{"formula": "Hg₂Pb₂SSe₃", "sg": "R3m", "xc": "DFT (r2SCAN)", "cell volume per atom [Å³/atom]": 33}
{"formula": "CuInGeS4", "sg": "I-4", "xc": "PET-OMAD-S+D3(BJ) (machine-learned potential)", "cell volume per atom [Å³/atom]": 21}
{"formula": "CoCeSb₂", "sg": "P4/nmm", "case": "+0.8% biaxial strain in the (110) plane", "xc": "DFT (PBEsol)", "out-of-plane strain normal to (110) [%]": -0.395}
{"formula": "Al₃CuCo₂", "sg": "P4/mmm", "case": "-0.75% biaxial strain in the (100) plane", "xc": "r2SCAN+rVV10", "D(E) averaged from about 0.2 eV below to about 0.2 eV above EF [states/eV per atom]": 0.371, "energy relative to the unstrained structure [meV/atom]": 1.267, "half-trace of the in-plane stress tensor (compression negative) [GPa]": -2.337}
{"formula": "TiAsS₄", "sg": "P2/m", "xc": "HSE06+D3(BJ)", "calculated Eg [eV]": 0.0}
{"formula": "TaSrNO₂", "sg": "Pmc2₁", "case": "-1% uniaxial strain along [010]", "xc": "DFT (r2SCAN)", "strong-absorption edge at α = 10 × 10⁴ cm⁻¹ [eV]": 3.114, "reflectivity R(λ = 589 nm) [%]": 22.27, "refractive index at 589 nm": 2.773, "imaginary refractive index (589 nm)": 0.188, "refractive index at 193 nm": 1.992, "imaginary refractive index (193 nm)": 1.300}
{"formula": "sodium indate", "sg": "R3̄m", "case": "-2.4% uniaxial strain along [1-100], other dimensions held", "xc": "SevenNet-l3i5 (machine-learned potential)", "energy relative to the unstrained structure [meV/atom]": 4.794, "σ (uniaxial, tension positive) [GPa]": -5.039}
{"formula": "Sn₄AuAg₂", "sg": "C2/m", "xc": "optB88-vdW", "D(E) averaged from about 0.2 eV below to about 0.2 eV above EF [states/eV per atom]": 0.435}
{"formula": "alpha-TeVO₄", "case": "+0.5% biaxial strain in the (100) plane", "xc": "PET-OMat-S+D3(BJ) (machine-learned potential)", "cell volume per atom [Å³/atom]": 13, "experiment": "unstrained TeVO4 (P21/c): volume 12.78 Å³/atom (diffraction)"}
{"formula": "C₁₈H₄Cl₄As₄S₄", "sg": "P1̄", "xc": "RS-DDH", "calculated Eg [eV]": 2.1}
{"formula": "Ca₂Sb₃AsP₂", "sg": "P1", "xc": "hybrid DFT (HSE06)", "calculated Eg [eV]": 0.4}
{"formula": "SnGeS₃", "sg": "P3̄1m", "case": "on the lattice of SnGeSe3", "xc": "rev-vdW-DF2", "D(E) averaged from about 0.2 eV below to about 0.2 eV above EF [states/eV per atom]": 0.611}
{"formula": "AuNaSe", "sg": "Cmcm", "xc": "BEEF-vdW", "effective mass of electrons [m_e]": 0.52}
{"formula": "AlW₄Mo₅", "sg": "P4/mmm", "xc": "DFT (PBEsol)", "cell volume per atom [Å³/atom]": 15}
{"formula": "Mn₃Ge", "sg": "Pm3̄m", "case": "spins parallel", "xc": "DFT (LDA)", "magnetization M [μ_B/atom]": 1.2, "experiment": "Mn3Ge (D0_22, I4/mmm): saturation moment per atom 0.23 μB (298 K, composition Mn3.4Ge)"}
{"formula": "cubic LaTiO₃", "xc": "WC", "D(E) averaged from about 0.2 eV below to about 0.2 eV above EF [states/eV per atom]": 0.416}
{"formula": "RuW₅Ta₆", "sg": "Immm", "xc": "SOGGA11", "formation energy [eV per atom]": -0.2}
{"formula": "Pt₄SiGe₃", "sg": "Pmm2", "xc": "DFT (PBEsol)", "formation energy [eV per atom]": 0.4}
{"formula": "Pd₃Si₄", "sg": "R3̄m", "xc": "SCAN", "calculated Eg [eV]": 0.0}
{"formula": "NiAs-type magnesium telluride", "sg": "P6₃/mmc", "xc": "DFT (LDA)", "cell volume per atom [Å³/atom]": 26, "experiment": "MgTe (P63mc): volume 33.00 Å³/atom (diffraction)"}
{"formula": "Nb₅TaTi₂", "sg": "P4₂/mmc", "xc": "PET-MAD-S 1.6 (machine-learned potential)", "lowest zone-centre optic mode frequency (negative when imaginary) [cm^-1]": 73.53}
{"formula": "AgCuPd₆Ca₈", "sg": "Fmm2", "xc": "DFT (r2SCAN)", "distance from copper to the furthest atom in its first coordination sphere [Å]": 2.559}
{"formula": "TiNb15", "sg": "Pm-3m", "case": "+0.8% biaxial strain in the (110) plane", "xc": "hybrid DFT (HSE06)", "cell volume per atom [Å³/atom]": 18}
{"formula": "C6H15N3O7", "sg": "P21", "xc": "HSE06+D3(BJ)", "lowest zone-centre optic mode frequency (negative when imaginary) [cm^-1]": 45.48}